Simulation summary

Within PBEsol, hexagonal Mo4N3H (space group P6_3/mmc, No. 194) is found to have a volume of 9.7 Å³ per atom.
Within r2SCAN, the (110) surface of RbBaYWO6 (space group P4/nmm) is found to have a surface energy σ of 1.05 J/m².
orthorhombic GaFeMn2 (space group Imm2, No. 44) was studied in r2SCAN, where its ΔHf equals -0.12 eV per atom.
cubic Pt3BaO4 (space group Pm-3n, No. 223) was studied in r2SCAN, where its ΔHf equals -1.07 eV per atom.
trigonal ScTl3Si2Te6 (space group P-31c, No. 163) was studied in r2SCAN+rVV10, where its bulk modulus equals 30 GPa.
Within r2SCAN+rVV10, the ternary skutterudite Ge3Ir2Se3 (0001) surface is found to have a surface energy σ of 1.26 J/m².
MgO (space group Fm-3m) (temperature: 300, grain: 1) was studied in HSE06, where its lattice thermal cond. κ_latt ∥ c (T = 300 K, HSE06, Boltzmann eq.) equals 54.38 W m⁻¹ K⁻¹. Experiment gives it a thermal conductivity of 52 W/(m K) (300 K, handbook value).
the orthorhombic Ca2OBr2 (0 1 0) surface (space group Ibam, No. 72) was studied in r2SCAN, where its ionisation energy equals 6.05 eV.
Within r2SCAN, tetragonal SnAu2Sb (space group P4/mmm, No. 123) is found to have a resistivity ρ at 300 K of 11.3 μΩ-cm.
the orthorhombic BaRbSb (2 0 1) surface (space group Pnma, No. 62) was studied in r2SCAN, where its surface energy σ equals 0.36 J/m².
Within PBEsol, tetragonal TaHf2GaO8 (space group I-42m, No. 121) is found to have a volume of 10.5 Å³ per atom.
monoclinic ReTi2Zr6 (space group C2/m, No. 12) was studied in r2SCAN, where its bulk modulus equals 104 GPa.
B19 RhMo was studied in r2SCAN, where its bulk modulus equals 287 GPa.
triclinic PdCs6Ge2S8 (space group P-1, No. 2) was studied in rev-vdW-DF2, where its ΔHf equals -1.04 eV per atom.
rhombohedral PdMgO3 (space group R-3, No. 148) (gap: G0W0, wavelength: 193, thickness: 500) was studied in an independent-particle absorption spectrum (r2SCAN, shifted to G0W0's gap), where its computed absorption onset relative to the band gap equals 0.08 eV, its RI at 193 nm equals 1.20 and its birefringence (λ = 193 nm) equals 0.392.
Within r2SCANh, orthorhombic Ta2CdO6 (space group Pmn2_1, No. 31) is found to have a ΔHf of -2.71 eV per atom.
tetragonal In4PH4I5 (space group P-4, No. 81) was studied in r2SCAN+rVV10, where its magnetic moment equals 0.00 μ_B/atom.
HgBe4Te5 (space group I-4m2) was studied in r2SCAN, where its density ρ equals 5.83 g/cm³, its decomposition energy ΔEd (compound minus competing phases) equals 37 meV/atom and its cohesive energy (E_coh) equals 3.08 eV per atom.
Within r2SCAN, BeAl2Ta2O9 (space group Cc) is found to have a ΔHf of -3.11 eV per atom.
Within r2SCAN+rVV10, HfGeSi (space group Cmcm) is found to have a volume of 16.9 Å³ per atom.
Within Boltzmann equation in r2SCAN+rVV10, monoclinic BS (space group C2/m, No. 12) is found to have a fraction of the phonon thermal conductivity carried by interband tunneling at 300 K (r2SCAN BTE) of 0.13 %, a lattice thermal conductivity anisotropy ratio κ_max/κ_min at 300 K (BTE, r2SCAN) of 37.41, a minimum over directions of the lattice thermal conductivity (LTC) at 300 K using r²SCAN with a dispersion correction of 5.45 W m⁻¹ K⁻¹, a mean phonon Γ/ω (r2SCAN+vdW, 300 K) of 0.3 % and a directionally averaged lattice thermal conductivity κL at 300 K from the r2SCAN phonon BTE of 106.70 W m⁻¹ K⁻¹.
TlSbSe2 (space group P-1) was studied in r2SCAN+rVV10, where its magnetic moment equals 0.00 μ_B/atom.
the monoclinic SOF2 (0 1 0) surface (space group Cm, No. 8) was studied in r2SCAN+rVV10, where its surface energy σ equals 0.08 J/m².
orthorhombic Sc4BaO6 (space group Cmcm, No. 63) was studied in r2SCAN, where its magnetic moment equals 0.00 μ_B/atom.
rhombohedral ZrPbO3 (space group R3c, No. 161) was studied in r2SCAN, where its density ρ equals 7.90 g/cm³ and its cohesive energy (E_coh) equals 6.12 eV per atom. In experiments on ZrPbO3 (Pbam), the density is 8.3 g/cm³.
The (100) surface of BaPdF5 (space group C2/c) was studied in r2SCAN, where its surface energy σ equals 0.19 J/m².
Within r2SCAN, orthorhombic NaB3Se5 (space group Pna2_1, No. 33) (gap: HSE06, wavelength: 589, thickness: 500) is found to have a computed Kane energy parameter of the lowest vertical band-to-band transition of 0.15 eV.
Cu2FeAlO4 (space group Pmn21) was studied in r2SCAN+U, where its density ρ equals 4.95 g/cm³ and its decomposition energy ΔEd (compound minus competing phases) equals 158 meV/atom.
Within r2SCAN+U, orthorhombic V4BaO11 (space group Cmc2_1, No. 36) is found to have a volume of 15.0 Å³ per atom.
Within r2SCAN+rVV10, orthorhombic Mn2BaOTe2 (space group Imm2, No. 44) is found to have a ΔHf of -1.54 eV per atom.
Within r2SCAN+rVV10, CaPdO3 (space group Cmcm) is found to have a ΔHf of -1.75 eV per atom.
rhombohedral RhRbS2 (space group R-3m, No. 166) was studied in r2SCAN+rVV10, where its volume equals 20.8 Å³ per atom.